DFT results

LaAlO₃ (I4/mcm), neutral aluminum on the lanthanum site, 40 atoms per supercell; RPBE+D3; calculated widest gap in the density of states around EF: 4.015 eV; calculated ε(lowest unoccupied) − ε(highest occupied): 4.015 eV; vs experiment: undoped LaAlO3 (amorphous): band gap = 5.6 eV
Ti₃CN₂ (Immm); PET-MAD-S 1.6 (machine-learned potential); formation energy per atom: -1.72 eV/atom
Ta₂VC₃(001) (Immm), 9.2 Å slab; r²SCAN (remark: doubtful: it includes the strain energy of another functional's geometry); surface energy σ: 3.56 J/m²
Al₂NP(11-20) (P3m1), 7.0 Å slab; r²SCAN (remark: doubtful: it includes the strain energy of another functional's geometry); surface energy σ: 0.47 J/m²
MgZn₃O₄ (Pm-3m); PBE0@PBE; calculated band gap: 3.50 eV; vs experiment: Mg0.25Zn0.75O (alloy, wurtzite, P63mc): band gap = 3.8 eV (film, 300 K, optical absorption)
rocksalt SrSe(110), 11.0 Å slab; LAK; EA: 2.15 eV; vs experiment: SrSe (Fm-3m): electron affinity = 1.77 eV (temperature dependence of conductivity and thermionic emission)
LuNi2B2C (I4/mmm), (100) surface, 8.7 Å film; r²SCAN; vacuum work function: 4.30 eV
ScGaO₃ (R3c); DFT-LDA; calculated band gap: 3.83 eV
natisite-type Li₂TiSiO₅; GGA-PBEsol; average volume per atom: 10.1 Å3/atom
wurtzite SiGe (P6₃mc); SevenNet-0 (machine-learned potential); average volume per atom: 22.1 Å3/atom
CoAgSi₄(11-20) (R-3m), 5.7 Å slab; GGA-PBE; N(E) within ~0.2 eV of EF: 0.436 states/eV per atom
HgCd2ZnO4 (P3m1), (11-20) surface, 6.9 Å film; GGA-PBEsol; avg. NN distance rNN: 2.022 Å; film thickness measured between the outermost atomic centers: 5.393 Å; closest atom–atom distance: 1.848 Å